Computed values

Q: What does DFT-PBEsol give for TaCo2 [#227]?
A: The theoretical density is 13.54 g/cm^3, the mean nearest-neighbour (NN) spacing is 2.484 angstrom, the a-axis length is 6.643 angstrom and the mean Co–neighbor distance (6 nearest neighbors) is 2.349 angstrom.
Experiment gives TaCo2 (Fd-3m) a = 6.72 Å (MgCu2 type (C15)). Experiment gives TaCo2 (α, MgZn2 type, P63/mmc) a density of 12.73 g/cm³ (X-ray density, X-ray diffraction).

Task: estimate the DFT-r2SCAN result for TiGeO4 [#4] ((4,4) superlattice).
Answer: theoretical density 3.024 g/cm^3, mean nearest-neighbour (NN) spacing 1.772 angstrom, a-axis length 5.159 angstrom, b lattice parameter 5.379 angstrom, c lattice constant 14.60 angstrom and lattice parameter β (conventional cell) 90.16 degrees

Task: estimate the r2SCAN+D3(BJ) result for TaWS4 [#160] ((1,1) superlattice).
Answer: theoretical density 7.362 g/cm^3, mean nearest-neighbour (NN) spacing 2.434 angstrom, a-axis length 3.246 angstrom, c lattice constant 36.57 angstrom, mean W–neighbor distance (6 nearest neighbors) 2.420 angstrom and mean Ta–neighbor distance (6 nearest neighbors) 2.448 angstrom

Q: What does DFT-r2SCAN give for YCoFeSi2 [#119]?
A: The theoretical density is 5.921 g/cm^3, the mean nearest-neighbour (NN) spacing is 2.407 angstrom, the a-axis length is 3.909 angstrom, the c lattice constant is 9.539 angstrom and the mean Si–neighbor distance (5 nearest neighbors) is 2.308 angstrom.

Q: What does DFT-r2SCAN give for TiMgGa [P63/mmc]?
A: The theoretical density is 4.624 g/cm^3, the mean nearest-neighbour (NN) spacing is 2.702 angstrom, the a-axis length is 4.466 angstrom, the c lattice constant is 5.899 angstrom and the mean Mg–neighbor distance (3 nearest neighbors) is 2.579 angstrom.

Q: What does DFT-r2SCAN give for Ag3Sn [#139]?
A: The theoretical density is 9.722 g/cm^3, the mean nearest-neighbour (NN) spacing is 2.985 angstrom, the a-axis length is 4.239 angstrom, the c lattice constant is 8.407 angstrom and the mean Sn–neighbor distance (12 nearest neighbors) is 2.989 angstrom.
In experiments on Ag3Sn (Cu3Ti type (oP8), Pmmn), the density is 9.93 g/cm³.

Q: What does DFT-r2SCAN give for rutile-type CoF2?
A: The theoretical density is 4.652 g/cm^3, the mean nearest-neighbour (NN) spacing is 1.999 angstrom, the a-axis length is 4.648 angstrom, the c lattice constant is 3.202 angstrom and the mean Co–neighbor distance (6 nearest neighbors) is 2.036 angstrom.
In experiments on CoF2 (P42/mnm), the density is 4.46 g/cm³ (298 K) and a = 4.696, c = 3.179 Å (293 K, diffraction).

Q: What does DFT-PBEsol give for Mg2LaSmCu4 [P-3m1] (2 + 2 superlattice)?
A: The theoretical density is 6.290 g/cm^3, the mean nearest-neighbour (NN) spacing is 2.763 angstrom, the a-axis length is 4.571 angstrom, the c lattice constant is 17.28 angstrom, the mean La–neighbor distance (14 nearest neighbors) is 3.191 angstrom and the mean Sm–neighbor distance (14 nearest neighbors) is 3.133 angstrom.

Task: estimate the DFT-HSE06 result for Ge2HfZrO6 [#7] ((2,2) superlattice).
Answer: theoretical density 6.012 g/cm^3, mean nearest-neighbour (NN) spacing 1.975 angstrom, a-axis length 4.132 angstrom, b lattice parameter 11.56 angstrom, c lattice constant 5.910 angstrom and lattice parameter β (conventional cell) 91.77 degrees

Q: What does DFT-HSE06 give for Ba2ZrTiO6 [#99] ((1,1) superlattice)?
A: The theoretical density is 6.116 g/cm^3, the mean nearest-neighbour (NN) spacing is 2.135 angstrom, the a-axis length is 5.746 angstrom, the c lattice constant is 4.192 angstrom, the mean Ti–neighbor distance (6 nearest neighbors) is 2.016 angstrom and the mean Zr–neighbor distance (6 nearest neighbors) is 2.097 angstrom.

Q: What does DFT-HSE06 give for BaSrLa2N2O2 [#160] ((2,2) superlattice)?
A: The theoretical density is 6.193 g/cm^3, the mean nearest-neighbour (NN) spacing is 2.572 angstrom, the a-axis length is 3.749 angstrom, the c lattice constant is 74.38 angstrom, the mean Ba–neighbor distance (6 nearest neighbors) is 2.817 angstrom and the mean Sr–neighbor distance (6 nearest neighbors) is 2.700 angstrom.

Task: estimate the DFT-r2SCAN result for Ta2NiIrP2 [Pmn21] (2 + 2 superlattice).
Answer: theoretical density 13.67 g/cm^3, mean nearest-neighbour (NN) spacing 2.394 angstrom, a-axis length 3.676 angstrom, b lattice parameter 6.233 angstrom, c lattice constant 7.152 angstrom and mean Ir–neighbor distance (12 nearest neighbors) 2.713 angstrom

Task: estimate the DFT-r2SCAN result for La2PdPtGe4 [#38] ((1,1) superlattice).
Answer: theoretical density 8.536 g/cm^3, mean nearest-neighbour (NN) spacing 2.692 angstrom, a-axis length 4.418 angstrom, b lattice parameter 4.412 angstrom, c lattice constant 17.36 angstrom and mean Pt–neighbor distance (5 nearest neighbors) 2.521 angstrom

Task: estimate the DFT-r2SCAN result for La2MnRh2 [#71].
Answer: theoretical density 7.996 g/cm^3, mean nearest-neighbour (NN) spacing 2.787 angstrom, a-axis length 4.268 angstrom, b lattice parameter 6.004 angstrom, c lattice constant 8.731 angstrom and mean La–neighbor distance (15 nearest neighbors) 3.394 angstrom

Q: What does DFT-r2SCAN give for IrSi2 [C2/m]?
A: The theoretical density is 9.283 g/cm^3, the mean nearest-neighbour (NN) spacing is 2.394 angstrom, the a-axis length is 8.228 angstrom, the b lattice parameter is 3.478 angstrom, the c lattice constant is 7.189 angstrom and the lattice parameter β (conventional cell) is 120.3 degrees.

Task: estimate the r2SCAN+D3(BJ) result for ZrTiSe2S2 [#10] ((2,2) superlattice).
Answer: theoretical density 4.486 g/cm^3, mean nearest-neighbour (NN) spacing 2.501 angstrom, a-axis length 6.248 angstrom, b lattice parameter 3.609 angstrom, c lattice constant 11.86 angstrom and lattice parameter β (conventional cell) 90.10 degrees